First-principles data

r²SCAN+U run on CeU2O6 (C2/c) finished: formation enthalpy = -3.73 eV atom⁻¹
r²SCAN+D3 run on trigonal Ta3SI4Br3 (No. 156) finished: E_exf per unit area = 22.5 meV/Å^2
r2SCAN meta-GGA run on cubic cesium thallium trichloride (No. 225) finished: formation enthalpy = -1.57 eV atom⁻¹
GGA-PBE run on Ba7Au5P7 (P-6m2), no spin finished: calculated bandgap energy = 0.00 eV
r²SCAN+rVV10 run on CaLa3C (P-3m1) finished: theoretical density = 4.90 g/cm3, E_coh = 4.63 eV atom⁻¹
GGA-PBE run on BaLu(BO3)(CO3) (P21/m) finished: magnetic moment per atom = 0.00 μB/atom
r²SCAN+U run on triclinic CsMoF6 (No. 2) finished: calculated bandgap energy = 1.67 eV
r²SCAN+rVV10 run on C4Cl6 (R-3) finished: mean atomic volume = 21.3 Å³/atom
r2SCAN meta-GGA run on orthorhombic Cs2AuO2I (No. 63) finished: mean atomic volume = 38.5 Å³/atom
r²SCANh run on RbLuW2O8 (P-3m1) finished: formation enthalpy = -2.69 eV atom⁻¹
r2SCAN meta-GGA run on monoclinic Ce2NiGe6 (No. 12) finished: largest local moment = 0.86 μB, spontaneous magnetization = 0.00 T, abs((N_↑ − N_↓)/(N_↑ + N_↓)) at EF = 0.0 %, energy of the lowest non-ferromagnetic order relative to the ferromagnetic state = -6 meV per magnetic atom
r²SCAN+rVV10 run on orthorhombic KAgSe (No. 62) finished: mean atomic volume = 24.3 Å³/atom; vs measured: KAgSe (P4/nmm): volume 25.84 Å³/atom (diffraction)
r²SCANh run on tetragonal Sr2TaO3N (No. 107) finished: calculated direct band gap = 2.83 eV, calculated band gap with SOC = 2.57 eV, theoretical density = 6.75 g/cm3, energy relative to the most stable decomposition products = 67 meV/atom
r²SCAN+rVV10 run on tetragonal rubidium copper trifluoride (No. 127) finished: theoretical density = 4.95 g/cm3, energy relative to the most stable decomposition products = -48 meV/atom, E_coh = 3.95 eV atom⁻¹
r2SCAN meta-GGA run on tetragonal lithium tetrafluoroaurate (No. 84) finished: formation enthalpy = -1.87 eV atom⁻¹
DD-RSH-CAM with spin-orbit coupling run on Ba4MgHgP4 (Cm) finished: calculated bandgap difference (lowest direct − fundamental, DD-RSH-CAM) = 0.00 eV
r2SCAN meta-GGA run on hexagonal LuRh2B (No. 180) finished: theoretical density = 10.86 g/cm3, energy relative to the most stable decomposition products = 82 meV/atom, E_coh = 6.10 eV atom⁻¹, total density of states (TDOS) at EF = 0.51 per eV per atom
GGA-PBE run on rhombohedral YNiAl5Si (No. 160) finished: formation enthalpy = -0.32 eV atom⁻¹
r2SCAN meta-GGA run on cubic YCu3Ga4O12 (No. 204) finished: mean atomic volume = 9.7 Å³/atom
r²SCAN+rVV10 run on monoclinic KH3PO4Cl (No. 4) finished: formation enthalpy = -1.77 eV atom⁻¹
r²SCAN+U run on tetragonal Sr2FeOsO6 (No. 83) finished: theoretical density = 7.02 g/cm3, energy relative to the most stable decomposition products = 28 meV/atom
r²SCAN+U run on cubic LiAu2CrF6 (No. 225) (remark: the magnetic order is undecided) finished: largest local moment = 2.40 μB, spontaneous magnetization = 0.00 T, energy of the lowest non-ferromagnetic order relative to the ferromagnetic state = 0.0 meV per magnetic atom
PBEsol, harmonic run on orthorhombic LuY2O4I (No. 36) finished: lowest non-acoustic phonon frequency at Γ using the PBEsol functional (negative values denote imaginary modes) = 53 cm^-1, GGA-PBEsol frequency of the top Gamma-point phonon excluding the LO shift = 573 cm^-1, lowest phonon frequency at cell-doubling q-points (PBEsol, negative if imaginary) = 33 cm^-1, PBEsol frequency of the most unstable phonon mode (negative, or 0 if no mode is unstable) = 0 cm^-1, maximum lattice vibrational frequency at the PBEsol level = 618 cm^-1, PBEsol mean phonon frequency ⟨ω⟩ = 278 cm^-1
r2SCAN meta-GGA run on orthorhombic HoAlSn (No. 63) finished: theoretical density = 7.41 g/cm3, energy relative to the most stable decomposition products = 62 meV/atom, total density of states (TDOS) at EF = 0.34 per eV per atom